- WC-type NbN (P-6m2), (11-20) surface, 7.3 Å film: PBE work function 4.0 eV; vs experiment: NbN (phase not stated): work function = 3.92 eV
- MnP-type VAs (Pnma), (001) surface, 12.5 Å film: PBE work function 4.6 eV
- Fe₂NiPt (Pmmm), (110) slab, 8.5 Å thick film: LDA work function 5.1 eV
- AlB2-type B₂Sc (P6/mmm), (112̄0) slab, 7.8 Å thick film: PBEsol work function 3.7 eV; vs experiment: work function = 5 eV (single crystal, (11-20) face, synchrotron X-ray photoemission)
- epsilon-Fe, (112̄0) slab, 6.1 Å thick film: PBE (remark: doubtful) work function 3.9 eV; vs experiment: Fe (α): work function = 4.5 eV (Richardson value, thermionic emission)
- HfSe₂Te₂Zr, nanosheet: WC (remark: doubtful) work function 4.9 eV
- PtNiGe (I-4m2), (100) surface, 5.8 Å film: PBE work function 4.8 eV
- rhombohedral ZnIn2S4 (R3m), sheet, 2 layers: r2SCAN+D3(BJ) (remark: doubtful) work function 7.1 eV
- NbSTe (R3m), nanosheet, 1-layer-thick film: PBE+D3(BJ) (remark: doubtful) work function 4.9 eV
- Co2Si-type GeNi₂, (010) slab, 7.6 Å thick film: PBEsol work function 4.9 eV
- Fe₃Ge, (111)-oriented film, slab thickness of about 8 Å: PBEsol work function 4.8 eV
- AuZn (P6₃/mmc), (101̄0) slab, 3.4 Å thick film: RPBE work function 4.0 eV